Computed values

Task: estimate the rev-vdW-DF2 result for titanium dioxide (TiO₂) (space group P6₂22).
Answer: volume per atom 19.8 Å³/atom
In the lab, TiO2 (P42/mnm) shows a volume of 10.40 Å³/atom (diffraction).

Q: What does r2SCAN give for TiFe₂In (space group P4/mmm) (spins 90° spiral) (remark: doubtful)?
A: The energy relative to the FM-initialized state is 79.49 meV per Fe atom.

Q: What does PBEsol give for W₂Co₂Ni₃ (space group Cmmm)?
A: The volume per atom is 12.0 Å³/atom.

Q: What does PBEsol give for CsLiAgF6 (space group P-31c)?
A: The volume per atom is 17.6 Å³/atom.

Task: estimate the PBEsol+DMFT result for HfFeIr₂Co₂Ga₂ (space group P-4m2).
Answer: computed E_gap 0.00 eV

Task: estimate the PBEsol result for Fe4Ni8In3Ga (space group Pm-3m).
Answer: total magnetic moment per atom 0.86 μB per atom

Q: What does PBEsol give for Co₇Ag (space group P-6m2) (+1.2% uniaxial strain along [11-20])?
A: The electronic DOS in a window of about ±0.2 eV centered on the Fermi energy is 0.741 states/eV per atom, the electron spin polarization in an energy window around E_F is -58.51 %, the maximum local spin moment is 1.646 Bohr magnetons, the strain energy per atom is 1.018 meV atom⁻¹ and the uniaxial tensile stress (negative in compression) is 2.550 GPa.

Task: estimate the HSE06 result for chalcopyrite silver aluminum selenide (space group I-42d) (+1% uniaxial strain along [001]).
Answer: computed smallest direct gap 2.318 eV, median optical transition energy 6.593 eV, strain energy per atom 0.225 meV atom⁻¹ and uniaxial tensile stress (negative in compression) 0.314 GPa
Experiment gives unstrained AgAlSe2 (chalcopyrite, I-42d) a band gap of 2.55 eV.

Task: estimate the AM05 result for SrPtSn (space group P2₁3).
Answer: electronic DOS in a window of about ±0.4 eV centered on the Fermi energy 0.402 states/eV per atom

Q: What does r2SCAN+SOC give for NiRu (space group Pm-3m) (on the lattice of NiCu)?
A: The total magnetic moment per atom is 0.00 μB per atom.

Q: What does HSE06 give for tin selenide (SnSe) (space group Pm-3m)?
A: The enthalpy of formation is -0.11 eV per atom.
Measurements on SnSe (Pnma) find a formation enthalpy of -21.7 kcal/mol (298 K, hot-zone calorimetry).

Q: What does r2SCAN give for ordered CaAl₀.₅Ga₀.₅N (space group Pmma)?
A: The volume per atom is 16.0 Å³/atom.

Task: estimate the PBEsol result for Sc₅Au₃ (space group P4/mmm) (remark: without LO-TO splitting).
Answer: highest phonon wavenumber at q = 0 (without LO–TO splitting) 231 1/cm

Q: What does PBEsol give for Ni2AgCuIn2 (space group P-6m2)?
A: The min. optical phonon freq. at Γ (imag. as negative) is -61.60 1/cm.

Task: estimate the r2SCAN result for Ba₂PdLi₃Ga₄ (space group P-4m2).
Answer: volume per atom 23.3 Å³/atom

Task: estimate the PBEsol result for Ba2Ni3P3 (space group Immm) (remark: doubtful).
Answer: maximum local spin moment 0.098 Bohr magnetons